First-principles data

LiW2CN2 [P63/mmc] / PBE / cell volume per atom 10.0 A^3/atom
NaLiTeO4 [P2/c] / r²SCAN+rVV10 / cell volume per atom 12.0 A^3/atom
Cs3As2Cl9 [P-3m1] / r²SCAN+rVV10 / cell volume per atom 29.5 A^3/atom
Ta2RhIrSn2 [I-42d] / r2SCAN / cell volume per atom 19.6 A^3/atom
B2 ScPt / r2SCAN / cell volume per atom 17.7 A^3/atom; vs measured: volume 17.48 Å³/atom (diffraction)
CrTiS2 [P63/mmc] / r2SCAN / cell volume per atom 15.3 A^3/atom
EuMo2Al4 [I4/mmm] / r2SCAN / cell volume per atom 17.6 A^3/atom
HfOsBe [Pnma] / r2SCAN / cell volume per atom 14.2 A^3/atom
Li2ClF [P4/mmm] / r2SCAN / cell volume per atom 12.9 A^3/atom
CsSnVF6 [Imma] / r²SCAN+U / cell volume per atom 17.8 A^3/atom
Ce3NiSb6 [C2/m] / r2SCAN / cell volume per atom 27.4 A^3/atom
CsBaBiO4 [I4mm] / r²SCANh / cell volume per atom 18.4 A^3/atom
RbNa3Pd2C4 [P3m1] / r²SCAN+rVV10 / cell volume per atom 20.4 A^3/atom
Mg2ScAlO5 [P63mc] / PBE / cell volume per atom 11.3 A^3/atom
CaIn2As2 [P63/mmc] / r²SCAN+rVV10 / cell volume per atom 26.5 A^3/atom
Ac3BiO6 [P3m1] / r2SCAN / cell volume per atom 17.6 A^3/atom
Eu3Cu2P2N [R-3m] / r2SCAN / cell volume per atom 18.8 A^3/atom
LiNiSn [P63/mmc] / r2SCAN / cell volume per atom 15.2 A^3/atom
Ca3Fe2O5Br2 [Cmmm] / r²SCAN+rVV10 / cell volume per atom 16.3 A^3/atom
PbHfO3 [P4mm] / r²SCAN+rVV10 / cell volume per atom 14.2 A^3/atom; vs measured: PbHfO3 (Pbam): volume 14.10 Å³/atom (100 K, diffraction)
V3Rh5 [Amm2] / r2SCAN / cell volume per atom 13.5 A^3/atom
RbErBeO3 [P63/mmc] / r2SCAN / cell volume per atom 14.1 A^3/atom
VSb [Cmcm] / PBE / cell volume per atom 20.8 A^3/atom
K3Mg4Se4Br3 [Pmc21] / r2SCAN / cell volume per atom 30.0 A^3/atom